{"formula": "Pb5S4Se2Sn", "sg": "P1, no. 1", "case": "biaxial ε∥ = +1%, (001) plane", "xc": "PET-OMat-S (machine-learned potential)", "volume [Å³ per atom]": 28.2}
{"formula": "Nb7MoN8", "sg": "Pmm2", "case": "+0.8% biaxial strain in the (010) plane", "xc": "DFT (PBEsol)", "volume [Å³ per atom]": 10.5}
{"formula": "Hf3O8W", "sg": "P2/m, no. 10", "xc": "DFT (r2SCAN)", "volume [Å³ per atom]": 12.2}
{"formula": "tetragonal H2Ti", "xc": "DFT (PBEsol)", "volume [Å³ per atom]": 7.0, "experiment": "volume 7.25 Å³/atom (diffraction)"}
{"formula": "Bi4Sb2Te9", "sg": "C2/m", "case": "+1.5% biaxial strain in the (001) plane", "xc": "PET-OMat-S+D3(BJ) (machine-learned potential)", "volume [Å³ per atom]": 33.7}
{"formula": "Cl3NiRb", "sg": "P63/mmc, no. 194", "case": "biaxial ε∥ = -1.5%, (0001) plane", "xc": "DFT (PBE)", "volume [Å³ per atom]": 25.5, "experiment": "unstrained Cl3NiRb (P63/mmc): volume 24.74 Å³/atom (diffraction)"}
{"formula": "ZrP", "sg": "Fm-3m", "case": "at 2.5 GPa", "xc": "PET-OMAD-S (machine-learned potential)", "volume [Å³ per atom]": 17.6, "experiment": "ZrP (Fm-3m) at ambient pressure: volume 18.30 Å³/atom (diffraction)"}
{"formula": "corundum-type Ga2O3", "case": "ε_[0001] = +2%, uniaxial", "xc": "DFT (r2SCAN)", "volume [Å³ per atom]": 9.8, "experiment": "unstrained Ga2O3 (C2/m): volume 10.44 Å³/atom (273 K, diffraction)"}
{"formula": "C5GeSi5Sn", "sg": "Cm, no. 8", "case": "biaxial ε∥ = -2%, (001) plane", "xc": "DFT (r2SCAN)", "volume [Å³ per atom]": 16.3}
{"formula": "SeSr3Te2", "sg": "P-6m2, no. 187", "xc": "PET-OMat-S (machine-learned potential)", "volume [Å³ per atom]": 36.0}
{"formula": "GaInSeTe", "sg": "R3m, no. 160", "case": "biaxial ε∥ = +1%, (0001) plane", "xc": "PET-OMAD-S+D3(BJ) (machine-learned potential)", "volume [Å³ per atom]": 27.7}
{"formula": "cinnabar-type CdTe", "sg": "P3121, no. 152", "case": "biaxial ε∥ = +1.5%, (0001) plane", "xc": "MACE-MPA-0 (machine-learned potential)", "volume [Å³ per atom]": 32.7, "experiment": "unstrained CdTe (F-43m): volume 34.01 Å³/atom (diffraction)"}